1. GaAl2As3 in I-4m2: HSE06 calculated bandgap energy 2.1 eV
2. TaMo3N4 (10-10) in P-3m1, 9.9 Å slab: r2SCAN calculated bandgap energy 0.0 eV
3. La2CrO6 in I-42m: PBEsol+U calculated bandgap energy 2.5 eV; vs lab value: La2CrO6 (C2/c): band gap = 2.39 eV (powder, diffuse reflectance absorption edge)
4. CoAl, film with its surfaces parallel to the (100) planes, thickness t ≈ 8 Å (ordered-cell indices), Ga substitution at the outermost Al sites: LDA calculated bandgap energy 0.0 eV
5. WAlN2 (11-20) in P3m1, 7.4 Å slab: AM05 calculated bandgap energy 0.0 eV
6. PaSb2, film with its surfaces parallel to the (100) planes, ~9 Å thick, outermost Sb replaced by As: HSEsol calculated bandgap energy 0.4 eV
7. CdPdO2 (110) in Pmna, 7.0 Å slab: HSEsol calculated bandgap energy 1.7 eV
8. AlN in Fm-3m, (001) surface, 10.1 Å film: HSE06+D3(BJ) calculated bandgap energy 4.3 eV; vs lab value: bulk AlN (2H, P63mc): band gap = 6.2 eV (300 K)
9. Nb3V2N5 (010) in Amm2, 7.1 Å slab: PBE calculated bandgap energy 0.0 eV
10. ordered Sn0.5Si0.25Ge0.25O2 in Pm: revPBE+D3(BJ) calculated bandgap energy 1.6 eV
11. YAlO3 (11-20) in R-3c, 5.3 Å slab: r2SCAN calculated bandgap energy 4.6 eV
12. wurtzite MgTe in P6_3mc: HSE06@PBE calculated bandgap energy 3.2 eV; vs lab value: band gap = 3.49 eV (β, wurtzite, direct)
13. scheelite-type ZrSiO4 (001), 13.3 Å slab: HSE06 calculated bandgap energy 5.7 eV; vs lab value: bulk ZrSiO4 (phase not stated): band gap = 6.5 eV (approximate)
14. SiO2 (010) in Pna2_1, 10.7 Å slab: HSE06@PBE calculated bandgap energy 5.6 eV; vs lab value: bulk SiO2 (phase not stated): band gap = 9.0 eV (indirect)
15. rock salt MgSe (001), 13.6 Å slab: HSE06@PBE calculated bandgap energy 2.7 eV; vs lab value: bulk MgSe (zinc blende, F-43m): band gap = 4.05 eV (300 K)
16. Ga2AlP3 in I-4m2, (100) surface, 7.7 Å film: HSE06@PBE calculated bandgap energy 2.0 eV
17. HfTi2N2O in I4mm: LDA calculated bandgap energy 0.0 eV
18. GaAl3N4 in P-43m: HSE06 calculated bandgap energy 4.6 eV; vs lab value: Al0.75Ga0.25N (alloy, wurtzite, P63mc): band gap = 5.25 eV (film, 300 K, deep-UV photoluminescence)
19. ZrSiGe2O8 in P2/m: PBE0@PBE calculated bandgap energy 4.3 eV
20. Pb3S2Se (11-20) in P-3m1, 8.6 Å slab: HSE06 calculated bandgap energy 2.0 eV
21. TaW6 in Fmmm: PBEsol calculated bandgap energy 0.0 eV
22. Li3AlGa2O6 in C2/m: HSE06@PBE calculated bandgap energy 3.5 eV
23. TlI in Cmcm: HSE06@PBE calculated bandgap energy 2.5 eV; vs lab value: band gap = 2.8 eV
24. MgTa2O6 (001) in P4_2/mnm, 13.8 Å slab: PBEsol calculated bandgap energy 2.7 eV; vs lab value: MgTa2O6 (P42/mnm): optical gap = 4.28 eV (at an unstated temperature, from the absorption edge in transmission, on a single crystal)
25. Hf3S5Se in Cm, atomically thin sheet, 2 layers thick: LDA calculated bandgap energy 0.7 eV; vs lab value: bulk Hf3S5Se (alloy, P-3m1): band gap = 1.73 eV (300 K, optical absorption edge)
26. Bi3SbSe3Te3 in Pm: PBE+D3 calculated bandgap energy 0.3 eV
27. LiYNCl (11-20) in R3m, 3.5 Å slab: HSE06@PBE calculated bandgap energy 2.8 eV
28. Bi2Te2Se in R-3m, sheet, 2 layers: PBE+D3(BJ) calculated bandgap energy 0.5 eV; vs lab value: Bi2Te2Se (R-3m): band gap = 0.3 eV (n-type)
29. PbGe3STeSe2 in Pm: PBE (remark: doubtful: the gap is so narrow that the bands may be crossed or inverted) calculated bandgap energy 0.1 eV
30. Ga2NAs (11-20) in R3m, 3.6 Å slab: PBEsol calculated bandgap energy 2.0 eV
31. alpha-GeTe (11-20) in R3m, 16.9 Å slab: HSE06@PBE calculated bandgap energy 1.1 eV; vs lab value: bulk GeTe (R3m): optical gap = 0.8 eV (crystalline, approximate absorption edge, probably Burstein-shifted above the true gap)
32. zinc blende InP: GW (G0W0 from PBE) calculated bandgap energy 0.8 eV; vs lab value: band gap = 1.35 eV (cubic (-43m))